First-principles data

| Crystal | Space group | Case | Functional | Remark | top zone-centre optical mode [cm^-1] | lab value |
|---|---|---|---|---|---|---|
| Ba2CuO3 | Immm | +1% uniaxial strain along [001], other dimensions held | r²SCAN | without LO-TO splitting | 448 | - |
| Zn5Al2S8 | I-4m2, no. 119 | - | PET-OMat-S (machine-learned potential) | without LO-TO splitting | 469 | - |
| Mo2SiGe | Pmmm, no. 47 | - | r²SCAN | without LO-TO splitting | 347 | - |
| Ca3Cd2Sb4 | C2/m, no. 12 | - | PET-OMat-S (machine-learned potential) | without LO-TO splitting | 178 | - |
| MoCu2Au2 | P-3m1, no. 164 | - | SevenNet-l3i5 (machine-learned potential) | without LO-TO splitting | 232 | - |
| Au4TeSe5 | I4/m, no. 87 | - | GGA-PBEsol | without LO-TO splitting | 168 | - |
| Hf4CN3 | P4/mmm | - | GGA-PBEsol | without LO-TO splitting | 591 | - |
| AlSbF6 | C2/m, no. 12 | - | SevenNet-0 (machine-learned potential) | without LO-TO splitting | 562 | - |
| CaMo2O4 | I41/amd, no. 141 | +2.4% uniaxial strain along [100] | HSE | without LO-TO splitting | 594 | - |
| 2H-CuAlO2 | P63/mmc, no. 194 | -1% biaxial strain in the (11-20) plane | GGA-PBEsol | without LO-TO splitting | 851 | unstrained CuAlO2 (delafossite, R-3m): highest zone-centre phonon = 767 cm⁻¹ (powder, Raman spectroscopy) |
| Pt6GaSb | Fm-3m, no. 225 | - | r²SCAN | without LO-TO splitting | 193 | - |
| NaCaAt3 | P63/mmc, no. 194 | at 3 GPa | GGA-PBEsol | without LO-TO splitting | 277 | - |